orthorhombic HFeSe2 [Pnnm], +0.8% biaxial strain in the (001) plane by DFT (PBEsol) → total magnetic moment per atom 0.21 μB/atom
orthorhombic MnFeBO4 [Pnma] by DFT (r2SCAN) → total magnetic moment per atom 0.00 μB/atom
MgCoF4 [Cmmm] by revTPSS → total magnetic moment per atom 0.50 μB/atom
trigonal Co3Ni2Pd [P-3m1] by rev-vdW-DF2 → total magnetic moment per atom 1.08 μB/atom
tetrataenite (NiFe), at 1.5 GPa by DFT (r2SCAN) → total magnetic moment per atom 1.71 μB/atom [experiment: Fe0.5Ni0.5 (alloy, Fm-3m) at ambient pressure: saturation moment per atom 1.69 μB (experimental value quoted from Swartzendruber et al.)]
rhombohedral FeAl2B6 [R-3m] by DFT (PBE) → total magnetic moment per atom 0.22 μB/atom
MnBi2Te4, isolated sheet, +3% biaxial strain in its plane by SCAN → total magnetic moment per atom 0.71 μB/atom
rhombohedral NiAsO3 [R3c] by MS2 (remark: not the ground state) → total magnetic moment per atom 0.39 μB/atom